Simulation summary

compound & space group & system & method & remark & result & measured \\
\hline
PtNi7Ge2Si6 & Pm & +1.2% biaxial strain parallel to (010) & PBEsol & - & average DOS within approximately ±0.4 eV of the Fermi level 0.300 states/eV per atom; E_strained − E_unstrained 2.161 meV atom⁻¹; mean in-plane stress σ_∥ (positive = tensile) 2.372 GPa & - \\
TiCrC2 & R-3m & - & PBE & - & average DOS within approximately ±0.2 eV of the Fermi level 0.518 states/eV per atom; average band velocity magnitude at E_F 2.718 10⁵ m/s & - \\
cerium tritelluride (CeTe3) & - & nanosheet, +1% in-plane biaxial strain & LDA & doubtful & average DOS within approximately ±0.2 eV of the Fermi level 1.602 states/eV per atom; DOS spin polarization near E_F 79.16 % & - \\
rocksalt cadmium(II) telluride & - & - & r2SCAN & - & formation enthalpy -0.39 eV/atom & CdTe (ZnS type, F-43m): formation enthalpy -24.33 kcal/mol (298 K) \\
SnSiGe2 & P3m1 & - & LDA & - & formation enthalpy 0.09 eV/atom & - \\
In4PAs3 & Cm & - & HSE03 & - & calculated minimum direct band gap 0.225 eV & - \\
Na2KInF6 & Fm-3m & - & r2SCAN & - & m_e* 0.61 m_0 & - \\
MnFeCo2 & Imm2 & (001) biaxial strain, ε_∥ = +2.4%, ε_⊥ = 0 & PBEsol & - & average DOS within approximately ±0.2 eV of the Fermi level 0.817 states/eV per atom; average band velocity magnitude at E_F 3.092 10⁵ m/s; DOS spin polarization near E_F 2.79 %; maximum local spin moment 2.921 μB; mean in-plane stress σ_∥ (positive = tensile) 9.599 GPa & - \\
AlZrCN & P4/mmm & +0.75% biaxial strain parallel to (001) & PBEsol & without LO-TO splitting & highest optical phonon frequency at Γ 617 cm-1 & - \\
HfZrC2 & R-3m & - & PBEsol & - & volume per atom 12.5 Å3/atom & - \\
Al2SeS & P3m1 & - & MACE-MPA-0+D3(BJ) (machine-learned potential) & - & B_0 28 GPa & - \\
MnCoPtNi & Pmmm & - & PBEsol & - & average DOS within approximately ±0.2 eV of the Fermi level 1.129 states/eV per atom; DOS spin polarization near E_F 32.68 %; maximum local spin moment 2.865 μB & - \\
In2GaP2Sb & P3m1 & - & PBE+D3(BJ) & - & volume per atom 27.1 Å3/atom & - \\
MgZnSe2 & R-3m & - & HSE06@PBE & - & calculated E_gap 1.14 eV & - \\
elemental ruthenium (Ru) & Im-3m & - & PBE & doubtful: the cell is unstable against strain in DFT & elastic stiffness c11 46.93 GPa; elastic stiffness c12 395.6 GPa; elastic stiffness c44 174.2 GPa & - \\
WMoO6 & - & sheet, +2.4% biaxial strain in its plane & PBE & doubtful & ionization potential 8.36 eV & - \\
hexagonal zinc monosulfide & - & -3.6% uniaxial strain parallel to [11-20] & PBEsol & - & mean lateral strain ε_lat 1.049 % & - \\
NbP & I41md & +1.5% biaxial strain in the (100) plane & PBEsol & - & lattice constant c 11.45 angstrom; ρ_calc 6.510 g/cm^3; avg. NN distance r_NN 2.530 angstrom; shortest bond length from Nb to its first coordination sphere 2.526 angstrom; longest Nb bond length in the first coordination shell 2.540 angstrom; (100) out-of-plane strain -1.324 % & unstrained NbP (β, I41md): a = 3.34, c = 11.408 Å, density 6.54 g/cm³ (X-ray) \\
zinc-blende InAs & F-43m & -1.5% uniaxial strain along [111] & PBE & without LO-TO splitting & highest optical phonon frequency at Γ 206 cm-1 & unstrained InAs (F-43m): highest zone-centre phonon 214.8 cm⁻¹ \\
SnGeSi4 & P3m1 & -0.75% uniaxial strain along [1-100] & HSE06 & doubtful: the step to a band edge, which was taken from another method's bands, may not hold here & calculated E_gap 0.64 eV & - \\
TaSi3Ge4 & P-43m & - & PBE & - & average DOS within approximately ±0.2 eV of the Fermi level 0.458 states/eV per atom; polycrystalline shear modulus in the Voigt-Reuss-Hill approximation 25.08 GPa; polycrystalline Young's modulus (Hill) 67.24 GPa; elastic stiffness c11 96.64 GPa; elastic stiffness c12 57.15 GPa; elastic stiffness c44 29.43 GPa & - \\
Ni8CN & P4/mmm & AFM, alternating (100) planes & PBE & - & ρ_calc 7.901 g/cm^3; avg. NN distance r_NN 2.014 angstrom & - \\
TaWMoAs3 & Amm2 & - & r2SCAN & - & formation enthalpy -0.26 eV/atom & - \\
Sr2LuFeO5 & Ima2 & - & PBE+U & - & maximum local spin moment 4.160 μB & - \\